| compound | symmetry | case | method | result | experimental value |
|---|---|---|---|---|---|
| GaAlNSb | P-6m2, hexagonal | - | r²SCAN | density of states within about 0.2 eV of the Fermi level 0.411 states/eV per atom; mean Fermi velocity 3.779 10⁵ m/s | - |
| L12 FeNi3 | - | +1% strain applied along the [111] axis | PBEsol | density of states within about 0.2 eV of the Fermi level 0.711 states/eV per atom; mean Fermi velocity 3.349 10⁵ m/s; spin polarisation near the Fermi level -58.85 %; largest spin moment on one atom 2.869 μB; energy relative to the unstrained cell 1.114 meV/atom; uniaxial stress, positive in tension 3.621 GPa | unstrained FeNi3 (Pm-3m): ordered moment 2.97 μB (for Fe, neutron diffraction) |
| ordered Sn0.25Ge0.75 | R3m, rhombohedral | ε = -1.5% along [11-20], all other strain components zero | r²SCAN | density of states within about 0.2 eV of the Fermi level 0.032 states/eV per atom; energy relative to the unstrained cell 2.486 meV/atom; uniaxial stress, positive in tension -1.846 GPa | - |
| MoCoNiSi6 | I4mm, tetragonal | - | PBE | density of states within about 0.2 eV of the Fermi level 0.337 states/eV per atom | - |